Simulation summary

PET-OMAD-S (machine-learned potential) gives Be3Cd2Zn2Te7 (space group R3m) a Voigt–Reuss–Hill shear modulus of 22.91 GPa, a Young's modulus (Voigt–Reuss–Hill average) of 59.51 GPa, an elastic tensor component C11 of 79.68 GPa, an elastic tensor component C12 of 31.04 GPa, an elastic tensor component C13 of 30.35 GPa and an elastic tensor component C33 of 103.2 GPa.
HSE06 predicts that ZnInGaZrN4 (space group Pm) has a Debye temperature Θ_D from the average sound velocity of 435.2 K.
HISS gives HfO2 (space group Pa-3) an average volume per atom of 11.4 A^3/atom. Experimentally, HfO2 (P21/c) has a volume of 11.53 Å³/atom (diffraction).
PBEsol gives SrPbLaTaO6 (space group Cm) an electron effective mass m* of 0.88 m0.
r2SCAN predicts that RaAs2O6 (space group P-31m) has a directionally averaged hole effective mass (harmonic mean) of 2.235 m0.
PBEsol+D3 predicts that zinc-blende HgSe (space group F-43m) (+1% biaxial strain in the (110) plane) has a frequency of the lowest Γ-point optical mode (negative values denote imaginary frequencies) of 132.9 cm⁻¹.
r2SCAN gives YAlO3 (space group P3m1) (-3% biaxial strain in the (0001) plane, other dimensions held) an elastic strain energy of 29.89 meV/atom and an average in-plane normal stress (+ tensile, − compressive) of -13.56 GPa.
PBEsol predicts that ordered Ba2As0.5P0.5 (space group P4/mmm) has a frequency of the lowest Γ-point optical mode (negative values denote imaginary frequencies) of 40.11 cm⁻¹, a basal-plane resistivity due to electron-phonon scattering at 300 K of 72.02 μΩ cm, a phonon-limited resistivity along the c axis at 300 K of 74.65 μΩ cm, a λ of 0.406 and an electron mean free path at 300 K of 3.882 nm.
r2SCAN gives CsCu2VS4 (space group Ama2) an electron effective mass m* of 3.14 m0.
r2SCAN predicts that TiTe2 (space group Fd-3m) (remark: without LO-TO splitting) has a highest phonon wavenumber at q = 0 (without LO–TO splitting) of 253 cm⁻¹.
HSE06 predicts that ordered Mg0.25Zn0.75Te (space group P-43m) (remark: doubtful: it includes the strain energy of another functional's geometry) has a mixing energy relative to ZnTe and MgTe in the F-43m structure of 9.870 meV/atom.
LDA predicts that HfZrNiSi3 (space group Amm2) has an electronic density of states near the Fermi level (within about 0.2 eV) of 0.592 states/eV per atom.
PBEsol gives MgHg2Be3S6 (space group Cm) a directionally averaged hole effective mass (harmonic mean) of 0.645 m0, a Voigt–Reuss–Hill shear modulus of 31.70 GPa, a Young's modulus (Voigt–Reuss–Hill average) of 83.24 GPa, a highest Γ-point phonon frequency of the simulation cell of 599.3 cm⁻¹, a Poisson's ratio ν_H in the Hill approximation of 0.313 and a longitudinal sound speed in the polycrystalline material of 4.923 km/s.
HISS+SOC predicts that Ba2HgSOBr2 (space group Cm) has a bulk modulus B of 26 GPa.
LDA gives LiCu3 (space group Pm-3m) (remark: without LO-TO splitting) a highest phonon wavenumber at q = 0 (without LO–TO splitting) of 446 cm⁻¹.
BEEF-vdW predicts that SiC (space group P3m1) (-1.5% biaxial strain in the (11-20) plane) has an average volume per atom of 10.2 A^3/atom. As measured, unstrained SiC (27-layer polytype, R3m) has a volume of 10.34 Å³/atom (diffraction).
r2SCAN gives Hg4Mg2SeTe5 (space group Cm) an average volume per atom of 33.7 A^3/atom.
PBEsol predicts that NaRuF6 (space group R-3) (+1% biaxial strain in the (0001) plane, other dimensions held) (remark: doubtful: it relaxed to a cell whose proportions differ from the given one's by over 8%) has a highest spin magnetic moment among all atomic sites of 1.722 μ_B, an elastic strain energy of 0.064 meV/atom and an average in-plane normal stress (+ tensile, − compressive) of 0.090 GPa.
HSE06 predicts that MgNaAgSnS4 (space group I-4) has a ΔE_f of -0.87 eV atom⁻¹.
r2SCAN gives NaLuTe2 (space group R-3m) a ΔE_f of -1.51 eV atom⁻¹.
HSE06 gives CsKAgSb (space group P21/m) (-2.4% biaxial strain in the (001) plane) (remark: without LO-TO splitting) a highest phonon wavenumber at q = 0 (without LO–TO splitting) of 189 cm⁻¹.
PBEsol gives ordered Mg0.25Cd0.75Te (space group P3m1) (+1% uniaxial strain along [1-100]) a theoretical direct band gap of 0.936 eV.
HSE06 predicts that FrAu2CuSe2 (space group C2/m) (on the lattice of FrAu2CuS2) has a theoretical direct band gap of 2.534 eV.
TASK predicts that Zn4SeS3Br4 (space group P1) has an electron effective mass m* of 0.77 m0.